Simulation summary

DFT (PBEsol) predicts that HfZrSe4 (I-4m2) (+1.5% uniaxial strain along [001]) has a lattice parameter a of 5.266 Å, a c-axis lattice parameter of 11.09 Å, a D$_{calc}$ of 6.325 g/cm^3, a mean distance to the closest neighbouring atom of 2.633 Å, a minimum first-shell distance around Zr of 2.637 Å and a maximum first-shell bond length around zirconium of 2.663 Å.
TPSS predicts that WSe3 (Pm-3m) has a K$_0$ of 79 GPa.
PBE+D3 gives ordered AlAs$_{0.5}$P$_{0.5}$ (P3m1) (under biaxial strain of +3% in the (10-10) plane, other dimensions fixed) (remark: without LO-TO splitting) a highest phonon wavenumber at q = 0 (without LO–TO splitting) of 387 1/cm.
DFT (PBEsol) gives tetragonal WO$_3$ (P4/nmm) a C33 of 240.3 GPa, a C44 of 60.75 GPa, a Poisson's ratio from the Hill-averaged bulk and shear moduli of 0.273, a longitudinal sound speed in the polycrystalline material of 6.811 km/s, a polycrystalline shear wave velocity of 3.805 km/s and a Debye temperature (elastic) of 524.1 K. Experimentally, WO3 (phase not stated) has a Debye temperature of 380 K (1 to 55 K, calorimetric, heat capacity).
DFT (r2SCAN) predicts that YCl3 (P63/m) (at 2 GPa) has an electron effective mass m* of 1.06 m_e.
DFT (PBE) gives rutile SnO$_2$ (P4$_2$/mnm) ([100] axis strained by +1.5%, remaining dimensions unchanged) a strain energy of 1.581 meV atom⁻¹ and a stress along the uniaxial loading direction (positive for tension) of 2.614 GPa.
DFT (r2SCAN) gives Al$_4$NiRu$_2$Ir (Pmm2) a D(E) averaged from about 0.2 eV below to about 0.2 eV above E$_F$ of 0.195 states/eV per atom.
DFT (PBE) gives NbTaO$_5$ (Pmn2$_1$) a cell volume per atom of 14.2 Å³/atom.
PBE+D3(BJ) predicts that ZrTe2 (P-3m1) (on the lattice of IrTe2) has an ab-plane ρ × λ of 21.07 10⁻¹⁶ Ω m² and a ρ$_0$ × λ (∥ c) of 41.58 10⁻¹⁶ Ω m².
optB88-vdW gives RuCo (P2$_1$/m) (keeping the CoFe lattice) a theoretical bandgap energy of 0.00 eV.
revTPSS predicts that Nb$_2$Ta$_2$HfN$_5$ (I4mm) (ε$_{biax}$ = +1.6% in the (001) plane) (remark: doubtful) has a D(E) averaged from about 0.2 eV below to about 0.2 eV above E$_F$ of 0.386 states/eV per atom.
PBE+D3(BJ) predicts that Te (Pm-3m) has a cell volume per atom of 31.3 Å³/atom. In experiments on Te (P3221), the volume is 33.77 Å³/atom (diffraction).
MACE-MPA-0 (machine-learned potential) predicts that NbTaY$_3$La$_3$S$_{14}$ (P1) (remark: without LO-TO splitting) has a highest phonon wavenumber at q = 0 (without LO–TO splitting) of 422 1/cm.
DFT (PBE) predicts that a 2D sheet of VSe$_2$ (keeping the MoSe$_2$ lattice) has an IP of 5.51 eV.
LAK gives BiTlSe$_2$ (R-3m) (under 1.5 GPa) a theoretical bandgap energy of 0.84 eV.
SevenNet-0 (machine-learned potential) gives Ni$_2$Pt$_2$SiGe$_3$ (Pm) (remark: without LO-TO splitting) a highest phonon wavenumber at q = 0 (without LO–TO splitting) of 359 1/cm.
DFT (PBEsol) gives AuNi$_7$ (Fm-3m) a formation energy of 0.08 eV/atom.
optB86b-vdW gives Cd5S3Se2 (R3m) a theoretical bandgap energy of 0.60 eV.
PET-OMat-S (machine-learned potential) gives Pd$_3$Si$_2$ (P-6m2) (remark: doubtful: the cell is unstable against strain in DFT) a C11 of 180.9 GPa, a C12 of 172.6 GPa, a C13 of 131.3 GPa, a C33 of 171.7 GPa and a C44 of -88.81 GPa.
HSE06@PBE predicts that Cs2CdS2O6 (R-3m) has a theoretical bandgap energy of 4.89 eV.
DFT (r2SCAN) predicts that a 2D sheet of ReMo$_2$S$_3$Se$_3$ (in-plane ε$_{xx}$ = ε$_{yy}$ = +1.5%) (remark: doubtful) has an E$_{vac}$ − E$_F$ of 4.39 eV.
DFT (PBE) gives AlNi (R-3m) (ε$_{biax}$ = +0.8% in the (0001) plane) a strain along the (0001) plane normal of -0.407 %.
rev-vdW-DF2 gives ordered GeS$_{0.5}$Se$_{0.5}$ (Amm2) a cell volume per atom of 21.6 Å³/atom.
DFT (PBE) gives Mg2HfSnO6 (I4/m) a D$_{calc}$ of 5.963 g/cm^3, a mean distance to the closest neighbouring atom of 2.095 Å, a lattice parameter a of 5.583 Å, a c-axis lattice parameter of 7.895 Å and an avg. NN distance at the Mg site (8 neighbors) of 2.571 Å.
DFT (PBEsol) gives HfO2 (P42/nmc) (-3.6% biaxial strain in the (001) plane, other dimensions held) (remark: without LO-TO splitting) a highest phonon wavenumber at q = 0 (without LO–TO splitting) of 750 1/cm. In the lab, unstrained HfO2 (P21/c) shows a highest zone-centre phonon of 773 cm⁻¹ (Raman scattering).
PET-OMAD-S (machine-learned potential) gives Hg3S2Se (P3m1) (at 2 GPa) (remark: without LO-TO splitting) a highest phonon wavenumber at q = 0 (without LO–TO splitting) of 283 1/cm.
DFT-LDA predicts that cubic VSrO$_3$ (ε$_{biax}$ = -0.5% in the (110) plane) has a D(E) averaged from about 0.2 eV below to about 0.2 eV above E$_F$ of 0.333 states/eV per atom.
DFT (r2SCAN) gives a sheet of TiOCl a D(E) averaged from about 0.2 eV below to about 0.2 eV above E$_F$ of 0.484 states/eV per atom.
r²SCAN+rVV10 predicts that AuNaC$_2$N$_2$ (R-3) (under 2.5 GPa) (remark: doubtful) has a reciprocal of the direction-averaged inverse hole effective mass of 0.234 m_e.
DFT (PBE) gives Pb2ZrTiO6 (Pmm2) (-1% uniaxial strain along [001]) a strain energy of 0.185 meV atom⁻¹ and a stress along the uniaxial loading direction (positive for tension) of -0.219 GPa.
DFT (r2SCAN) gives SnZnPbSe$_4$ (I-4) (uniaxial strain ε = -1% along [001]) a lattice parameter a of 5.697 Å, a c-axis lattice parameter of 13.52 Å, a D$_{calc}$ of 5.353 g/cm^3, a mean distance to the closest neighbouring atom of 2.566 Å, a minimum first-shell distance around Zn of 2.491 Å and a maximum first-shell bond length around zinc of 2.491 Å.
GW (G₀W₀@PBE) gives wurtzite BP (P6$_3$mc) (ε$_{biax}$ = +0.5% in the (0001) plane) a theoretical bandgap energy of 1.75 eV. As measured, unstrained BP (F-43m) has a band gap of 2.0 eV (298 K).